| compound | symmetry | system | method | result | observed |
|---|---|---|---|---|---|
| orthorhombic AlB3Sb2P2 | Pmm2 | - | PBE+D3(BJ) | D_calc 3.917 g/cm³; nearest-neighbor distance averaged over all atoms 1.999 angstrom; unit-cell parameter a 3.481 angstrom; lattice constant b 6.787 angstrom; lattice parameter c 6.547 angstrom; average distance from the Sb site to its first coordination shell 2.196 angstrom | - |
| B2 IrAl | Pm-3m | - | GGA-PBE | D_calc 13.23 g/cm³; nearest-neighbor distance averaged over all atoms 2.614 angstrom; unit-cell parameter a 3.018 angstrom; Ir-site bond length averaged over the 8 nearest neighbours 2.614 angstrom | density 13.709 g/cm³ (X-ray), a = 2.983 Å (powder) |
| cubic SrCd4La | F-43m | - | GGA-PBEsol | D_calc 7.298 g/cm³; nearest-neighbor distance averaged over all atoms 3.170 angstrom; unit-cell parameter a 8.506 angstrom; Sr-site bond length averaged over the 16 nearest neighbours 3.567 angstrom | - |
| hexagonal ReSSe | P-6m2 | - | PBE+D3(BJ) | D_calc 9.170 g/cm³; nearest-neighbor distance averaged over all atoms 2.466 angstrom; unit-cell parameter a 3.176 angstrom; lattice parameter c 12.32 angstrom; Re-site bond length averaged over the 6 nearest neighbours 2.466 angstrom | - |
| hexagonal TiC | P63mc | - | LDA | D_calc 4.420 g/cm³; nearest-neighbor distance averaged over all atoms 2.008 angstrom; unit-cell parameter a 3.502 angstrom; lattice parameter c 8.472 angstrom; Ti-site bond length averaged over the 4 nearest neighbours 2.053 angstrom | TiC (face centered cubic, Fm-3m): density 4.92 g/cm³ |
| tetragonal Cs2AgSbBr6 | P4/mmm | P4/mmm ordered phase, 33% dissimilar pairs | GGA-PBEsol | D_calc 4.688 g/cm³; nearest-neighbor distance averaged over all atoms 2.940 angstrom | - |
| monoclinic Pb4GeSe3Te2 | Cm | - | GGA-PBE | D_calc 7.398 g/cm³; nearest-neighbor distance averaged over all atoms 2.941 angstrom; unit-cell parameter a 7.890 angstrom; lattice constant b 4.405 angstrom; lattice parameter c 18.16 angstrom; cell angle beta (conventional cell) 97.64 deg | - |
| Ti4TeO3 | P-6m2 | - | GGA-PBE | D_calc 6.180 g/cm³; nearest-neighbor distance averaged over all atoms 2.280 angstrom; unit-cell parameter a 3.007 angstrom; lattice parameter c 12.60 angstrom; O-site bond length averaged over the 6 nearest neighbours 2.218 angstrom | - |
| trigonal Zn2AsBr | P3m1 | - | GGA-PBEsol | D_calc 4.763 g/cm³; nearest-neighbor distance averaged over all atoms 2.433 angstrom; unit-cell parameter a 4.103 angstrom; lattice parameter c 6.830 angstrom; average distance from the Zn site to its first coordination shell 2.496 angstrom | - |
| AlTiO3 | P3m1 | - | PBE+D3(BJ) | D_calc 3.814 g/cm³; nearest-neighbor distance averaged over all atoms 1.855 angstrom; unit-cell parameter a 3.023 angstrom; lattice parameter c 6.757 angstrom; Ti-site bond length averaged over the 6 nearest neighbours 2.066 angstrom | - |
| Pb2HfSnO6 | Pmm2 | - | GGA-PBEsol | D_calc 9.628 g/cm³; nearest-neighbor distance averaged over all atoms 2.128 angstrom; unit-cell parameter a 4.099 angstrom; lattice constant b 8.152 angstrom; lattice parameter c 4.168 angstrom; Sn-site bond length averaged over the 5 nearest neighbours 2.043 angstrom | - |
| α-Ga4GeO8 | - | - | PBE+D3(BJ) | D_calc 5.510 g/cm³; nearest-neighbor distance averaged over all atoms 1.867 angstrom; unit-cell parameter a 12.28 angstrom; lattice constant b 3.036 angstrom; lattice parameter c 9.490 angstrom; cell angle beta (conventional cell) 125.2 deg | a = 12.169, b = 3.005, c = 9.414 Å (diffraction, on the paper's own axes) |
| trigonal Zr4S2Se3Te3 | P3m1 | - | r²SCAN+rVV10 | D_calc 5.391 g/cm³; nearest-neighbor distance averaged over all atoms 2.739 angstrom; unit-cell parameter a 3.742 angstrom; lattice parameter c 26.64 angstrom; Zr-site bond length averaged over the 6 nearest neighbours 2.760 angstrom | - |
| orthorhombic AlCu3 | Pmm2 | - | GGA-PBEsol | D_calc 7.475 g/cm³; nearest-neighbor distance averaged over all atoms 2.525 angstrom; unit-cell parameter a 2.748 angstrom; lattice constant b 4.128 angstrom; lattice parameter c 4.262 angstrom; Al-site bond length averaged over the 12 nearest neighbours 2.585 angstrom | - |
| tetragonal CrSi2 | I4/mmm | - | GGA-PBE | D_calc 5.029 g/cm³; nearest-neighbor distance averaged over all atoms 2.470 angstrom; unit-cell parameter a 3.080 angstrom; lattice parameter c 7.528 angstrom; shortest Cr–X distance (X any atom) 2.500 angstrom | CrSi2 (P6222): density 4.98 g/cm³ (300 K) |
| zinc-blende CdSe | F-43m | - | GGA-PBE | D_calc 5.329 g/cm³; nearest-neighbor distance averaged over all atoms 2.686 angstrom; unit-cell parameter a 6.202 angstrom; Se-site bond length averaged over the 4 nearest neighbours 2.686 angstrom | density 5.66 g/cm³ (zinc blende), a = 6.05 Å (cubic, 300 K) |
| monoclinic ordered Ge0.5Sn0.5Cl2 | C2/m | - | rev-vdW-DF2 | D_calc 3.327 g/cm³; nearest-neighbor distance averaged over all atoms 2.730 angstrom; unit-cell parameter a 11.81 angstrom; lattice constant b 4.051 angstrom; lattice parameter c 7.100 angstrom; cell angle beta (conventional cell) 101.9 deg | - |
| β-Co | - | - | GGA-PBEsol | D_calc 9.416 g/cm³; nearest-neighbor distance averaged over all atoms 2.450 angstrom; unit-cell parameter a 3.464 angstrom; Co-site bond length averaged over the 12 nearest neighbours 2.450 angstrom | density 8.7 g/cm³ (α, fcc, high-temperature phase), a = 3.55 Å (fcc (β), 293 K) |
| orthorhombic PbSi3C3Sn | Pmm2 | - | GGA-PBE | D_calc 6.056 g/cm³; nearest-neighbor distance averaged over all atoms 2.098 angstrom; unit-cell parameter a 3.166 angstrom; lattice constant b 7.763 angstrom; lattice parameter c 4.978 angstrom; Pb-site bond length averaged over the 4 nearest neighbours 2.824 angstrom | - |
| orthorhombic BAl3N4 | Pmm2 | - | GGA-PBE | D_calc 3.259 g/cm³; nearest-neighbor distance averaged over all atoms 1.748 angstrom; unit-cell parameter a 2.978 angstrom; lattice constant b 5.978 angstrom; lattice parameter c 4.229 angstrom; B-site bond length averaged over the 4 nearest neighbours 1.674 angstrom | - |
| rhombohedral SnBiVTe4 | R3m | - | rev-vdW-DF2 | D_calc 6.995 g/cm³; nearest-neighbor distance averaged over all atoms 2.947 angstrom; unit-cell parameter a 4.241 angstrom; lattice parameter c 40.64 angstrom; V-site bond length averaged over the 6 nearest neighbours 2.829 angstrom | - |
| monoclinic Be3MgO4 | Pm | - | GGA-PBEsol | D_calc 2.973 g/cm³; nearest-neighbor distance averaged over all atoms 1.668 angstrom; unit-cell parameter a 4.542 angstrom; lattice constant b 2.834 angstrom; lattice parameter c 5.006 angstrom; cell angle beta (conventional cell) 90.15 deg | - |
| monoclinic AlB2N2As | Cm | - | GGA-PBEsol | D_calc 2.728 g/cm³; nearest-neighbor distance averaged over all atoms 1.624 angstrom; unit-cell parameter a 9.728 angstrom; lattice constant b 2.567 angstrom; lattice parameter c 7.906 angstrom; cell angle beta (conventional cell) 110.9 deg | - |
| tetragonal PbCaZr2O6 | P4/mmm | - | GGA-PBE | D_calc 6.053 g/cm³; nearest-neighbor distance averaged over all atoms 2.251 angstrom; unit-cell parameter a 5.887 angstrom; lattice parameter c 4.161 angstrom; Pb-site bond length averaged over the 12 nearest neighbours 2.965 angstrom | - |
| cubic LiPtAuGa | F-43m | - | GGA-PBEsol | D_calc 12.93 g/cm³; nearest-neighbor distance averaged over all atoms 2.694 angstrom; unit-cell parameter a 6.221 angstrom; Au-site bond length averaged over the 8 nearest neighbours 2.694 angstrom | - |
| tetragonal Sr2HfSnO6 | P4/mmm | - | LDA | D_calc 7.125 g/cm³; nearest-neighbor distance averaged over all atoms 2.184 angstrom; unit-cell parameter a 4.056 angstrom; lattice parameter c 8.054 angstrom; Sn-site bond length averaged over the 4 nearest neighbours 2.016 angstrom | - |
| monoclinic CoAgCu2 | P2 | - | GGA-PBEsol | D_calc 9.726 g/cm³; nearest-neighbor distance averaged over all atoms 2.535 angstrom; unit-cell parameter a 4.414 angstrom; lattice constant b 5.307 angstrom; lattice parameter c 4.502 angstrom; cell angle beta (conventional cell) 107.9 deg | - |
| Na6CTe | Pmmm | - | GGA-PBEsol | D_calc 1.832 g/cm³; nearest-neighbor distance averaged over all atoms 2.639 angstrom; unit-cell parameter a 5.009 angstrom; lattice constant b 5.594 angstrom; lattice parameter c 8.977 angstrom; Te-site bond length averaged over the 8 nearest neighbours 3.085 angstrom | - |
| G-phase Zr6Co7Al16 | - | uniaxial strain ∥ [001]: -0.5% | GGA-PBEsol | D_calc 5.429 g/cm³; nearest-neighbor distance averaged over all atoms 2.513 angstrom; minimum first-shell coordination distance d_min of Zr 2.807 angstrom; largest Zr–ligand distance in the first coordination shell 3.343 angstrom; ⟨ε⊥⟩ 0.309 % | - |
| orthorhombic CsAuLiCl3 | Ama2 | - | GGA-PBE | D_calc 3.904 g/cm³; nearest-neighbor distance averaged over all atoms 2.538 angstrom; unit-cell parameter a 5.782 angstrom; lattice constant b 13.10 angstrom; lattice parameter c 9.954 angstrom; Li-site bond length averaged over the 2 nearest neighbours 2.368 angstrom | - |
| Al2AsBi | P-4m2 | - | GGA-PBE | D_calc 5.010 g/cm³; nearest-neighbor distance averaged over all atoms 2.588 angstrom; unit-cell parameter a 4.290 angstrom; lattice parameter c 6.083 angstrom; Bi-site bond length averaged over the 4 nearest neighbours 2.722 angstrom | - |
| orthorhombic NaNbO3 | Amm2 | - | GGA-PBE | D_calc 4.271 g/cm³; nearest-neighbor distance averaged over all atoms 2.016 angstrom; unit-cell parameter a 3.934 angstrom; lattice constant b 5.655 angstrom; lattice parameter c 5.729 angstrom; Na-site bond length averaged over the 12 nearest neighbours 2.839 angstrom | NaNbO3 (orthorhombic, Pbcm): density 4.55 g/cm³ |